Simulation summary

Task: estimate the DFT-r2SCAN result for MgHgPb2As3P (P1) (on the lattice of MgHgSn2As3P).
Answer: lowest zone-center optical phonon frequency (negative if imaginary) 26.02 cm⁻¹

Task: estimate the DFT-PBEsol result for tetragonal Ti2Ru3In (P4/mmm).
Answer: lowest zone-center optical phonon frequency (negative if imaginary) 104.0 cm⁻¹, phonon contribution to the basal-plane electrical resistivity at 300 K 12.67 μΩ-cm, c-axis electron-phonon resistivity at 300 K 16.37 μΩ-cm, electron-phonon mass enhancement parameter λ 0.251 and electron mean free path (EMFP) at 300 K 11.66 nm

Q: What does GFN1-xTB (tight binding) give for hexagonal WMo3Se8 (P-6m2) (+1.5% uniaxial strain parallel to [11-20]) (remark: doubtful: it relaxed to a cell whose proportions differ from the given one's by over 8%)?
A: The lowest zone-center optical phonon frequency (negative if imaginary) is 11.33 cm⁻¹.

Q: What does DFT-HSE06 give for kesterite-type Ag2ZnGeS4 (same cell size and shape as Ag2ZnSiS4)?
A: The lowest zone-center optical phonon frequency (negative if imaginary) is 31.17 cm⁻¹.

Task: estimate the DFT-r2SCAN result for monoclinic Cd2HgSeTe2 (Cm).
Answer: lowest zone-center optical phonon frequency (negative if imaginary) 25.37 cm⁻¹, isotropic average of the lattice thermal conductivity tensor at 300 K 1.403 W/m·K and mean κ_lat of the monoisotopic crystal at T = 300 K 1.408 W/m·K

Task: estimate the PET-OMat-S (machine-learned potential) result for trigonal Sr2GeSe3 (P-3m1).
Answer: lowest zone-center optical phonon frequency (negative if imaginary) -33.65 cm⁻¹

Q: What does DFT-PBEsol give for hexagonal ZnMoN2 (P63/mmc) (under biaxial strain of -0.75% in the (10-10) plane)?
A: The lowest zone-center optical phonon frequency (negative if imaginary) is 72.12 cm⁻¹.

Task: estimate the DFT-r2SCAN result for tetragonal Ti2Si (I4/mcm).
Answer: lowest zone-center optical phonon frequency (negative if imaginary) 166.7 cm⁻¹

Q: What does rVV10 give for tetragonal Cu5SbTe2 (I4/mmm)?
A: The lowest zone-center optical phonon frequency (negative if imaginary) is 42.79 cm⁻¹.

Q: What does EAM (force field) give for tetragonal W3Mo3Al2 (P-4m2) (remark: doubtful: it relaxed to a cell whose proportions differ from the given one's by over 8%)?
A: The lowest zone-center optical phonon frequency (negative if imaginary) is 109.0 cm⁻¹.

Q: What does PET-OMat-S (machine-learned potential) give for monoclinic Cd4STe3 (Cm)?
A: The lowest zone-center optical phonon frequency (negative if imaginary) is 28.04 cm⁻¹.

Q: What does PET-OMAD-S (machine-learned potential) give for MgSe2 (Pnnm)?
A: The lowest zone-center optical phonon frequency (negative if imaginary) is 33.59 cm⁻¹.

Q: What does PET-OMat-S (machine-learned potential) give for monoclinic MoRh (P2/m) (same cell size and shape as NbRh)?
A: The lowest zone-center optical phonon frequency (negative if imaginary) is 90.02 cm⁻¹.

Task: estimate the DFT-r2SCAN result for rhombohedral Mg2Hg3S5 (R-3m).
Answer: lowest zone-center optical phonon frequency (negative if imaginary) -172.1 cm⁻¹

Q: What does GFN1-xTB (tight binding) give for orthorhombic Ga5P3As2 (Imm2)?
A: The lowest zone-center optical phonon frequency (negative if imaginary) is 59.49 cm⁻¹.

Task: estimate the DFT-PBEsol result for rhombohedral Ga2Al2P3Sb (R3m) (strained +4.5% in shear between [0001] and [1-100]).
Answer: lowest zone-center optical phonon frequency (negative if imaginary) 44.49 cm⁻¹

Q: What does PET-OMAD-S (machine-learned potential) give for tetragonal BaCa2La (P4/mmm)?
A: The lowest zone-center optical phonon frequency (negative if imaginary) is 62.22 cm⁻¹.

Q: What does SevenNet-0 (machine-learned potential) give for TiSiO4 (I41/a)?
A: The lowest zone-center optical phonon frequency (negative if imaginary) is 173.9 cm⁻¹.

Q: What does r²SCAN+D3(BJ) give for gamma-indium(II) selenide (R3m) (under 2 GPa pressure)?
A: The lowest zone-center optical phonon frequency (negative if imaginary) is 42.25 cm⁻¹, the isotropic average of the lattice thermal conductivity tensor at 300 K is 7.863 W/m·K, the lattice thermal conductivity perpendicular to the c axis at 300 K is 10.21 W/m·K, the κ_ph ∥ c at 300 K is 3.163 W/m·K and the mean κ_lat of the monoisotopic crystal at T = 300 K is 8.022 W/m·K.
Experimentally, InSe (R3m) at ambient pressure has a thermal conductivity of 8.5 W/(m K) (in the basal plane, 295 K, beam-offset time-domain thermoreflectance) and a thermal conductivity of 0.76 W/(m K) (along c, 295 K, time-domain thermoreflectance).

Task: estimate the DFT-PBEsol result for HgZn4SeTe4 (Cm) (+1.5% biaxial strain in the (001) plane).
Answer: lowest zone-center optical phonon frequency (negative if imaginary) 27.73 cm⁻¹

Task: estimate the DFT-PBEsol result for tetragonal Ni3Cu (I4/mmm).
Answer: lowest zone-center optical phonon frequency (negative if imaginary) 209.7 cm⁻¹

Task: estimate the DFT-r2SCAN result for monoclinic Cd2Zn3O5 (Cm) (+2.4% uniaxial strain parallel to [100]).
Answer: lowest zone-center optical phonon frequency (negative if imaginary) 58.89 cm⁻¹

Q: What does PET-OMat-S (machine-learned potential) give for orthorhombic Ga5PAs3Sb (Imm2)?
A: The lowest zone-center optical phonon frequency (negative if imaginary) is 50.26 cm⁻¹.

Q: What does DFT-r2SCAN give for tetragonal InAl4N5 (I-4m2)?
A: The lowest zone-center optical phonon frequency (negative if imaginary) is 121.4 cm⁻¹, the ε_∞ (isotropic average) is 4.772, the directionally averaged long-wavelength refractive index is 2.184 and the birefringence n_∥ − n_⊥ relative to the optic axis is 0.016.
In experiments on Al0.8In0.2N (alloy, P63mc), the electronic permittivity is 4.8 (film, along c, 300 K, spectroscopic ellipsometry) and the size of the birefringence is 0.068 (film, at 413 nm, optically positive, spectroscopic ellipsometry).

Q: What does vdW-DF2 give for monoclinic HfSnSe4 (P2/m)?
A: The lowest zone-center optical phonon frequency (negative if imaginary) is 27.00 cm⁻¹.

Q: What does DFT-PBEsol give for triclinic AgZn2I5 (P1)?
A: The lowest zone-center optical phonon frequency (negative if imaginary) is 21.20 cm⁻¹, the ε_∞ (isotropic average) is 4.760 and the directionally averaged long-wavelength refractive index is 2.182.

Q: What does optB88-vdW give for 3R-niobium(IV) sulfide?
A: The lowest zone-center optical phonon frequency (negative if imaginary) is 206.6 cm⁻¹.

Q: What does DFT-HSE06 give for orthorhombic Hf2Mo (Cmcm) (+2% uniaxial strain parallel to [010])?
A: The lowest zone-center optical phonon frequency (negative if imaginary) is 73.14 cm⁻¹.

Q: What does DFT-r2SCAN give for tetragonal In2Ga2AlSb5 (I-4m2)?
A: The lowest zone-center optical phonon frequency (negative if imaginary) is 38.55 cm⁻¹.

Q: What does DFT-r2SCAN give for cubic osmium disilicide (OsSi2) (Fm-3m)?
A: The lowest zone-center optical phonon frequency (negative if imaginary) is 242.2 cm⁻¹.

Q: What does PET-OMat-S (machine-learned potential) give for orthorhombic MgZn3S2Se2 (Fmm2) (same cell size and shape as MgCd3S2Se2)?
A: The lowest zone-center optical phonon frequency (negative if imaginary) is 66.48 cm⁻¹.

Q: What does DFT-PBEsol give for tetragonal Li2Cu (I4/mmm)?
A: The lowest zone-center optical phonon frequency (negative if imaginary) is 218.7 cm⁻¹, the phonon contribution to the basal-plane electrical resistivity at 300 K is 7.049 μΩ-cm, the c-axis electron-phonon resistivity at 300 K is 13.39 μΩ-cm, the electron-phonon mass enhancement parameter λ is 0.398 and the electron mean free path (EMFP) at 300 K is 10.82 nm.